Rh3Co2Ru3 in #25 (sheared by +1.5% between the [010] and [001] axes) was studied in r²SCAN, where its net spin moment equals 0.60 Bohr magnetons per atom.
InV2O6 in #12 was studied in optPBE-vdW (remark: doubtful: it includes the strain energy of another functional's geometry), where its formation energy equals -2.32 eV per atom.
CoMo2B2 in #71 was studied in r²SCAN, where its formation energy equals -0.47 eV per atom.
ZrS in #216 was studied in LDA, where its cell volume per atom equals 22.5 Å³ per atom. In the lab, ZrS (P4/nmm) shows a volume of 19.88 Å³/atom (diffraction).
In4NAs3 in #25 ((001)-plane biaxial strain: +1.5%) was studied in r²SCAN, where its density of electronic states g(E) within roughly 0.2 eV on either side of the Fermi level equals 0.026 states/eV per atom, its strain energy equals 2.679 meV/atom and its average in-plane stress (σ_xx + σ_yy)/2 (tensile > 0) equals 1.212 GPa.
NbTiO4 in #12 was studied in r²SCAN, where its ⟨d_NN⟩ (Nb site, 6-fold coordination) equals 2.053 Å.
Ta2Sn3SSe9 in P3m1 was studied in PBEsol, where its density of electronic states g(E) within roughly 0.4 eV on either side of the Fermi level equals 0.282 states/eV per atom.
α-cristobalite-like CO2 was studied in vdW-DF-cx, where its electron band mass equals 0.92 m_0.